DFT results

Compound, Space group, System, Theory, Result, measured
orthorhombic As3In7N3Sb, Imm2, uniaxial strain ∥ [001]: -0.8%, r2SCAN, lattice constant a 4.037 Å; lattice constant b 4.057 Å; lattice constant c 39.07 Å; density 6.188 g/cm³; mean distance to the nearest neighbour 2.411 Å; shortest distance from N to its first shell of neighbours 2.216 Å, -
NaYRuH6, F-43m, -0.8% biaxial strain in the (111) plane, r2SCAN, lattice constant a 6.968 Å; density 4.300 g/cm³; mean distance to the nearest neighbour 1.863 Å; shortest distance from Na to its first shell of neighbours 2.454 Å; longest distance from Na to its first shell of neighbours 2.476 Å; strain normal to the (111) plane 0.480 %, -
orthorhombic elemental nitrogen, Immm, under 6 GPa, r2SCAN+D3(BJ), lattice constant a 3.067 Å; lattice constant b 4.120 Å; density 1.757 g/cm³; mean distance to the nearest neighbour 1.105 Å; shortest distance from N to its first shell of neighbours 1.105 Å; longest distance from N to its first shell of neighbours 1.105 Å, N2 (solid) at ambient pressure: density = 1026 kg/m³ (21 K)
rhombohedral NiPt, R-3m, "(10-10) biaxial strain, ε = +1.5%", r2SCAN, lattice constant a 2.687 Å; lattice constant c 12.91 Å; density 15.47 g/cm³; mean distance to the nearest neighbour 2.657 Å; shortest distance from Ni to its first shell of neighbours 2.657 Å; longest distance from Ni to its first shell of neighbours 2.740 Å, -
rhombohedral AsIn4NP2, R3m, under 2 GPa, r2SCAN, lattice constant a 4.015 Å; lattice constant c 39.72 Å; density 5.482 g/cm³; mean distance to the nearest neighbour 2.407 Å; shortest distance from In to its first shell of neighbours 2.161 Å; longest distance from In to its first shell of neighbours 2.614 Å, -
trigonal AsGa6N4P, P3m1, -, r2SCAN, lattice constant a 3.418 Å; lattice constant c 17.02 Å; density 5.597 g/cm³; mean distance to the nearest neighbour 2.032 Å, -
chalcopyrite MgSiAs2, I-42d, -, HSE06, lattice constant a 5.920 Å; lattice constant c 10.69 Å; density 3.585 g/cm³; mean distance to the nearest neighbour 2.424 Å; shortest distance from Mg to its first shell of neighbours 2.621 Å; longest distance from Mg to its first shell of neighbours 2.621 Å, "a = 5.908, c = 10.6 Å"
trigonal carborundum, P3m1, -, HSE06, lattice constant a 3.073 Å; lattice constant c 12.57 Å; density 3.238 g/cm³; mean distance to the nearest neighbour 1.882 Å, SiC (phase not stated): density = 3.21 g/cm³ (300 K)
orthorhombic AuMgPdPt, Pmmm, -, r2SCAN, lattice constant a 3.918 Å; lattice constant b 4.004 Å; lattice constant c 4.023 Å; density 13.76 g/cm³; mean distance to the nearest neighbour 2.801 Å, -
rhombohedral ordered Cd0.6Mg0.4S0.2Te0.8, R3m, -, HSE06, lattice constant a 4.519 Å; lattice constant c 55.15 Å; density 4.742 g/cm³; mean distance to the nearest neighbour 2.712 Å, -
cubic antiperovskite Ca3GeO, -, under 8 GPa, r2SCAN, lattice constant a 4.550 Å; density 3.682 g/cm³; mean distance to the nearest neighbour 2.463 Å; shortest distance from O to its first shell of neighbours 2.275 Å; longest distance from O to its first shell of neighbours 2.275 Å; change in volume -9.526 %, Ca3GeO (Pm-3m) at ambient pressure: a = 4.728 Å (diffraction)
BaPdAg2, R-3m, -, r2SCAN, lattice constant a 4.683 Å; lattice constant c 16.45 Å; density 7.327 g/cm³; mean distance to the nearest neighbour 2.867 Å, -
tetragonal Al4AsS3, I4/mmm, -, r2SCAN, lattice constant a 5.177 Å; lattice constant c 10.34 Å; density 3.345 g/cm³; mean distance to the nearest neighbour 2.584 Å, -
monoclinic Ba3LaO4, C2/m, "(001) biaxial strain, ε = -1.5%", r2SCAN, lattice constant a 12.57 Å; lattice constant b 3.748 Å; lattice constant c 6.760 Å; density 6.524 g/cm³; mean distance to the nearest neighbour 2.574 Å; shortest distance from La to its first shell of neighbours 2.502 Å, -
Fe2Co2Al, R-3m, -, r2SCAN, lattice constant a 4.009 Å; lattice constant c 12.53 Å; density 7.330 g/cm³; mean distance to the nearest neighbour 2.430 Å, -
hexagonal Al3Ir2NiTi3, P-62m, -, r2SCAN, lattice constant a 7.112 Å; lattice constant c 3.020 Å; density 8.380 g/cm³; mean distance to the nearest neighbour 2.547 Å, -